Calculated properties

* Ba2MgAl2As4 (P-1, triclinic), Ag-for-Mg substitution, 1 in every 4 substituted: DFT (r2SCAN) lattice constant a 4.063 Å, length of lattice vector b 7.520 Å, c lattice constant 8.272 Å, average bond length at the dopant site (4 nearest neighbors) 2.749 Å, ΔV_atom/V_atom 0.069 %
* InAlPSb (Pmc2_1, orthorhombic), Si-for-Sb substitution, 1 in every 8 substituted: DFT (r2SCAN) lattice constant a 4.106 Å, length of lattice vector b 7.396 Å, c lattice constant 7.026 Å, average bond length at the dopant site (4 nearest neighbors) 2.521 Å, ΔV_atom/V_atom -1.705 %
* Ag2CuAl2 (R-3m, rhombohedral): DFT (r2SCAN) lattice constant a 2.863 Å, c lattice constant 32.53 Å, crystallographic density Dx 7.189 g/cc, mean nearest-neighbour (NN) spacing 2.657 Å, shortest interatomic distance 2.577 Å
* NbIr2Co (P4/mmm, tetragonal), Fe-for-Co substitution, 1 in every 8 substituted: DFT (r2SCAN) lattice constant a 3.842 Å, c lattice constant 3.769 Å, average bond length at the dopant site (12 nearest neighbors) 2.697 Å, ΔV_atom/V_atom 0.037 %
* Fe2CuGa3 (P4/mmm): DFT-PBEsol lattice constant a 2.869 Å, c lattice constant 8.938 Å, crystallographic density Dx 8.678 g/cc, mean nearest-neighbour (NN) spacing 2.492 Å, average distance from Ga to its 14 nearest neighbors 2.684 Å
* VIr2Co (P4/mmm, tetragonal): DFT (r2SCAN) lattice constant a 3.764 Å, c lattice constant 3.612 Å
* NbWS3Te (Pmm2, orthorhombic), Fe-for-W substitution (6-fold site), 12.5% Fe-doped: r2SCAN+rVV10 lattice constant a 3.345 Å, length of lattice vector b 12.88 Å, c lattice constant 5.770 Å, average bond length at the dopant site (6 nearest neighbors) 2.352 Å, ΔV_atom/V_atom -0.509 %
* MoPt2Si3 (Pmc2_1, orthorhombic): DFT (r2SCAN) lattice constant a 3.491 Å, length of lattice vector b 9.200 Å, c lattice constant 5.498 Å [experimental value: a = 3.484, b = 9.151, c = 5.482 Å (293 K, diffraction, on the paper's own axes)]
* Ge2Si5 (I-4m2): hybrid DFT (HSE06) lattice constant a 3.895 Å, c lattice constant 38.47 Å
* MgPt3 (Cmmm, orthorhombic), Li-for-Mg substitution, 1 in every 8 substituted: DFT (r2SCAN) lattice constant a 5.604 Å, length of lattice vector b 7.643 Å, c lattice constant 2.829 Å, average bond length at the dopant site (12 nearest neighbors) 2.759 Å, ΔV_atom/V_atom -0.721 %
* TiCoGe (Pnma, orthorhombic), Si-for-Ge substitution, 1 in every 8 substituted: DFT (r2SCAN) lattice constant a 6.187 Å, length of lattice vector b 3.768 Å, c lattice constant 6.935 Å, average bond length at the dopant site (9 nearest neighbors) 2.475 Å, ΔV_atom/V_atom -0.749 %
* PtSSe (P-3m1, trigonal), In-for-Pt substitution, 1 in every 8 substituted: r2SCAN+D3(BJ) lattice constant a 3.671 Å, c lattice constant 10.16 Å, average bond length at the dopant site (6 nearest neighbors) 2.631 Å, ΔV_atom/V_atom -0.483 %
* Mg3PdGa2Al3 (P-62m, hexagonal): DFT (r2SCAN) lattice constant a 6.825 Å, c lattice constant 3.939 Å, crystallographic density Dx 4.177 g/cc, mean nearest-neighbour (NN) spacing 2.645 Å, shortest interatomic distance 2.585 Å
* K2PbSeTe (P-1), Au substituting for Pb, 1 in 6: hybrid DFT (HSE06) lattice constant a 9.441 Å, length of lattice vector b 4.520 Å, c lattice constant 9.906 Å, mean nearest-neighbor distance dNN of the dopant site 2.439 Å, ΔV_atom/V_atom -1.412 %
* VMnRuZn (F-43m, cubic), Hg-for-Zn substitution, 1 in every 8 substituted: DFT (r2SCAN) (remark: doubtful) lattice constant a 6.017 Å, average bond length at the dopant site (8 nearest neighbors) 2.705 Å, ΔV_atom/V_atom 2.049 %
* Hg3Zn5Te8 (Cm, monoclinic): DFT (r2SCAN) lattice constant a 15.38 Å, length of lattice vector b 8.881 Å, c lattice constant 7.707 Å
* La3AlO (Cmcm), Y substituting for La (15-fold site), 1 in 18: DFT (r2SCAN) lattice constant a 3.866 Å, length of lattice vector b 12.96 Å, c lattice constant 10.19 Å, average bond length at the dopant site (2 nearest neighbors) 2.333 Å, ΔV_atom/V_atom -1.316 %
* RbKAgP (Amm2, orthorhombic), Ca-for-Rb substitution, 1 in every 8 substituted: DFT (r2SCAN) lattice constant a 5.970 Å, length of lattice vector b 10.03 Å, c lattice constant 7.768 Å, average bond length at the dopant site (15 nearest neighbors) 3.682 Å, ΔV_atom/V_atom -2.503 %
* RbIrTe2 (R-3m, rhombohedral): DFT (r2SCAN) lattice constant a 4.135 Å, c lattice constant 23.93 Å, crystallographic density Dx 7.493 g/cc, mean nearest-neighbour (NN) spacing 2.933 Å, shortest interatomic distance 2.707 Å
* Sr2CeO4 (Pbam, orthorhombic): hybrid DFT (HSE06) lattice constant a 6.097 Å, length of lattice vector b 10.37 Å, c lattice constant 3.593 Å, crystallographic density Dx 5.548 g/cc, mean nearest-neighbour (NN) spacing 2.302 Å, shortest interatomic distance 2.170 Å
* Sr4GaBi (C2/c, monoclinic), Ge-for-Bi substitution, 1 in every 4 substituted: DFT (r2SCAN) lattice constant a 10.41 Å, length of lattice vector b 14.90 Å, c lattice constant 7.282 Å, average bond length at the dopant site (8 nearest neighbors) 3.392 Å, ΔV_atom/V_atom -1.477 %
* LiSc2NbN4 (Fmm2, orthorhombic), O-for-N substitution (next to 1 Li, 1 Nb and 4 Sc), 1 in every 16 substituted: DFT (r2SCAN) lattice constant a 6.195 Å, length of lattice vector b 9.035 Å, c lattice constant 6.205 Å, average bond length at the dopant site (6 nearest neighbors) 2.263 Å, ΔV_atom/V_atom -0.688 %
* MoRh3Al2 (P4/mmm, tetragonal), Ni-for-Rh substitution (13-fold site), 1 in every 12 substituted: DFT (r2SCAN) lattice constant a 2.865 Å, c lattice constant 9.897 Å, average bond length at the dopant site (13 nearest neighbors) 2.713 Å, ΔV_atom/V_atom -0.624 %
* MgPdNiIn (F-43m, cubic), Cu-for-Pd substitution, 12.5% Cu-doped: DFT (r2SCAN) lattice constant a 6.281 Å, average bond length at the dopant site (8 nearest neighbors) 2.692 Å, ΔV_atom/V_atom -0.514 %
* Ga3Al3N5P (Cm, monoclinic): DFT (r2SCAN) lattice constant a 12.13 Å, length of lattice vector b 3.258 Å, c lattice constant 7.711 Å
* Cd4HgS3Te2 (Cm), Bi substituting for Te (next to 2 Cd and 2 Hg), 1 in 6: DFT (r2SCAN) lattice constant a 14.54 Å, length of lattice vector b 4.254 Å, c lattice constant 10.73 Å, average bond length at the dopant site (4 nearest neighbors) 2.833 Å, ΔV_atom/V_atom 0.124 %
* AuAl (Pnma, orthorhombic), Zn-for-Al substitution, 12.5% Zn-doped: DFT (r2SCAN) lattice constant a 6.123 Å, length of lattice vector b 3.546 Å, c lattice constant 6.326 Å, average bond length at the dopant site (8 nearest neighbors) 2.731 Å, ΔV_atom/V_atom -0.453 %
* Nb2Mo3N5 (P-6m2, hexagonal): DFT (r2SCAN) lattice constant a 2.905 Å, c lattice constant 14.21 Å
* ZrSi (C2/c, monoclinic): DFT (r2SCAN) lattice constant a 3.769 Å, length of lattice vector b 9.940 Å, c lattice constant 3.762 Å, crystallographic density Dx 5.622 g/cc, mean nearest-neighbour (NN) spacing 2.591 Å, average distance from Si to its 9 nearest neighbors 2.714 Å [experimental value: ZrSi (orthorhombic): density 5.66 g/cm³]
* BaAu8Zn4 (C2/m, monoclinic): DFT (r2SCAN) lattice constant a 10.63 Å, length of lattice vector b 9.352 Å, c lattice constant 5.428 Å
* wolframite-type GaTaO4: hybrid DFT (HSE06) lattice constant a 4.596 Å, length of lattice vector b 5.572 Å, c lattice constant 4.963 Å, cell angle beta (conventional cell) 90.40 deg [experimental value: a = 4.592, b = 5.569, c = 4.965 Å (powder, Rietveld refinement, on the paper's own axes)]
* CsTe2O6 (Fd-3m, cubic): DFT (r2SCAN) lattice constant a 10.45 Å [experimental value: a = 10.321 Å (233 K, diffraction)]